First-principles data

At the HSE level, SrSiTeO6 [P312] shows a calculated minimum direct energy gap of 5.69 eV.
According to r²SCAN, an Al3Co2Mn5V2(312) slab [Immm, #71] has a surface formation energy of 2.1 J/m2.
At the r²SCAN level, a PdRb6Ge4Cl24(11-2) slab [C2/m, #12] shows a surface formation energy of 0.1 J/m2.
At the HSE level, TiO2 [P-31m, #162] shows an E_form of -3.1 eV atom⁻¹. In the lab, TiO2 (P42/mnm) shows a formation enthalpy of -943.9 kJ/mol (298 K, CODATA review of thermochemical data).
According to r²SCAN, an In2HgTe4(01-12) slab [R3, #146] (remark: may be polar) has a surface formation energy of 0.3 J/m2.
According to r2SCAN+rVV10, InZn2AgSe4 [I-4, #82] has a density of 5.60 g/cm3, an energy relative to competing phases of 11 meV atom⁻¹ and an atomisation energy per atom of 3.15 eV atom⁻¹.
According to HSEsol, Mo2Ta2O11 [P-1, #2] has an ε(0) of 30.
At the r2SCAN+rVV10 level, a Sn3TeS5(2-1-13) slab [P31m, #157] shows a surface formation energy of 0.3 J/m2.
At the r²SCAN level, a GaMgLi2(01-18) slab [R-3m, #166] shows a surface formation energy of 0.7 J/m2.
At the AMSET without the carriers' screening of phonons (r2SCAN's bands fitted to HSE06's, with spin-orbit coupling) level, Ga2Te5 [C2/m, #12] (temperature: 600, bands: hse06, carriers: holes, doping: 19) shows a S (AMSET, p = 10¹⁹ cm⁻³, T = 600 K) of 385 μV/K, a doping-optimised p-type AMSET power factor along the most favourable axis at 600 K of 16.3 μW/(cm K²) and a p-type power factor anisotropy at 600 K (AMSET, best-axis peak over worst-axis value at the same doping) of 5.3.
According to HSE, Mg2SiO4 [R-3, #148] has a total magnetic moment per atom of 0.0 μ_B/atom.
At the r²SCAN level, CdSr4Si7 [P3m1, #156] shows a calculated Eg of 0.0 eV.